First-principles data

Q: What does r2SCAN give for Cd2YAg in Imm2, #44?
A: The lattice constant a is 4.965 Å, the lattice constant b is 4.968 Å, the lattice constant c is 7.016 Å, the density is 8.091 g/cm³, the mean distance to the nearest neighbour is 3.038 Å and the mean distance from Cd to its 8 nearest neighbours is 3.040 Å.

Task: estimate the PBEsol result for the Co_Fe defect in EuFe4P12 in Im-3, #204 (1 in 8).
Answer: lattice constant a 7.713 Å, mean distance from the doped site to its 6 nearest neighbours 2.232 Å and change in volume per atom -0.130 %

Q: What does r2SCAN+rVV10 give for gamma-InSe?
A: The lattice constant a is 4.017 Å and the lattice constant c is 25.37 Å.
Experiment gives it a = 4 Å (rhombohedral, X-ray diffraction).

Task: estimate the r2SCAN result for Fe substituting for Li (site 1 of 2) in hexagonal LiO in P63/mmc (1 in 36).
Answer: lattice constant a 3.104 Å, lattice constant c 7.688 Å, mean distance from the doped site to its 6 nearest neighbours 2.031 Å and change in volume per atom 0.681 %

Task: estimate the r2SCAN result for Mg2LaAg in F-43m, #216.
Answer: lattice constant a 7.323 Å

Q: What does r2SCAN give for FrLiHgS2 in I-4m2, #119?
A: The lattice constant a is 4.295 Å and the lattice constant c is 14.50 Å.

Q: What does r2SCAN give for the Al_Ga defect (site 1 of 5) in Ba2CuGa7 in C222, #21 (1 in 21)?
A: The lattice constant a is 6.343 Å, the lattice constant b is 6.353 Å, the lattice constant c is 10.82 Å, the mean distance from the doped site to its 4 nearest neighbours is 2.608 Å and the change in volume per atom is 0.113 %.

Q: What does r2SCAN+D3(BJ) give for ZrTiSnS6 in P3m1?
A: The lattice constant a is 3.591 Å and the lattice constant c is 17.46 Å.

Q: What does r2SCAN give for LaSe2 in Pma2, #28?
A: The lattice constant a is 8.523 Å, the lattice constant b is 4.281 Å and the lattice constant c is 8.647 Å.

Q: What does r2SCAN give for the Sr_Ta defect (7-fold site) in Ta3B4 in Immm, #71 (1 in 15)?
A: The lattice constant a is 3.141 Å, the lattice constant b is 3.328 Å, the lattice constant c is 14.19 Å, the mean distance from the doped site to its 7 nearest neighbours is 2.532 Å and the change in volume per atom is 2.801 %.

Task: estimate the HSE06 result for Cs5Nb2S4Cl9 in Immm, #71.
Answer: lattice constant a 7.436 Å, lattice constant b 10.51 Å and lattice constant c 16.53 Å

Task: estimate the r2SCAN+D3(BJ) result for TaW3SSe7 in Cm, #8.
Answer: lattice constant a 26.43 Å, lattice constant b 3.318 Å, lattice constant c 5.756 Å and β of the conventional cell 102.6 °

Task: estimate the r2SCAN+D3(BJ) result for Hf3SnSSe7 in P3m1, #156.
Answer: lattice constant a 3.755 Å and lattice constant c 24.73 Å

Q: What does r2SCAN give for the Zn_Al defect (6-fold site) in Ti6Al7 in R-3m, #166 (1 in 28)?
A: The lattice constant a is 5.136 Å, the lattice constant c is 27.30 Å, the mean distance from the doped site to its 6 nearest neighbours is 2.564 Å and the change in volume per atom is -0.258 %.

Task: estimate the r2SCAN result for Ta2NbSiC4 in P3m1, #156.
Answer: lattice constant a 3.296 Å and lattice constant c 11.21 Å

Q: What does r2SCAN give for Ga5AlPAs5 in Cm, #8?
A: The lattice constant a is 17.35 Å, the lattice constant b is 3.985 Å and the lattice constant c is 7.969 Å.

Task: estimate the r2SCAN result for the As_Se defect (site 1 of 2) in ordered HgS0.25Se0.75 in Pmn21, #31 (1 in 12).
Answer: lattice constant a 8.647 Å, lattice constant b 7.449 Å, lattice constant c 7.096 Å, mean distance from the doped site to its 4 nearest neighbours 2.562 Å and change in volume per atom -0.375 %

Task: estimate the PBEsol result for Ba2Au4Sn3Sb in C222, #21.
Answer: lattice constant a 6.792 Å, lattice constant b 6.814 Å and lattice constant c 11.11 Å

Q: What does r2SCAN give for CaCu2O3 in Pmmn, #59?
A: The lattice constant a is 4.052 Å, the lattice constant b is 10.24 Å and the lattice constant c is 3.517 Å.
When CaCu2O3 (Pmmn) is measured, a = 9.949 Å (orthorhombic buckled two-leg ladder, 10 K, Pmmn setting, neutron powder diffraction, on the paper's own axes).

Q: What does r2SCAN give for KC2N2I in C2/m?
A: The lattice constant a is 7.395 Å, the lattice constant b is 4.534 Å and the lattice constant c is 9.037 Å.

Task: estimate the PBEsol result for Pd5Al2 in C2/c, #15.
Answer: lattice constant a 8.228 Å, lattice constant b 12.07 Å and lattice constant c 5.457 Å

Q: What does r2SCAN give for Mg3Cd3SeSTe4 in Cm, #8?
A: The lattice constant a is 19.16 Å, the lattice constant b is 4.488 Å, the lattice constant c is 8.945 Å, the density is 4.582 g/cm³, the mean distance to the nearest neighbour is 2.667 Å and the β of the conventional cell is 103.5 °.

Task: estimate the r2SCAN result for A15 V3Pt in Pm-3n.
Answer: lattice constant a 4.783 Å
In experiments on it, a = 4.817 Å (A15).

Q: What does r2SCAN give for Sc4As3Te in Cmmm?
A: The lattice constant a is 7.909 Å, the lattice constant b is 11.15 Å and the lattice constant c is 3.932 Å.